Computed values

* wurtzite AlN (P63mc), +1.6% uniaxial strain along [0001], other dimensions held: PBEsol+D3 calculated lowest direct bandgap 4.253 eV [experiment: unstrained AlN (2H, P63mc): band gap = 6.2 eV (direct)]
* ZrO2 (Fm-3m): AM05 calculated lowest direct bandgap 3.790 eV [experiment: ZrO2 (monoclinic, P21/c): smallest direct gap = 5.3 eV (electron energy loss spectroscopy)]
* HfZrS₂Se₂, ultrathin sheet, biaxial strain ε_∥ = +1%: HSE06@PBE calculated lowest direct bandgap 1.732 eV
* PbHfO₂S (#25), external pressure of 16 GPa: HSE06@PBE calculated lowest direct bandgap 1.660 eV
* LiInPCl (#160): HSE06 calculated lowest direct bandgap 2.290 eV
* Ge3HfO8 (P2/m): HSE06@PBE calculated lowest direct bandgap 3.421 eV
* In3GaS4, sheet, -1% biaxial strain in its plane: HSE03 calculated lowest direct bandgap 2.992 eV
* wurtzite MgTe, +1% (11-20) biaxial strain: PBE calculated lowest direct bandgap 2.287 eV [experiment: unstrained MgTe (β, wurtzite, P63mc): band gap = 3.49 eV (direct)]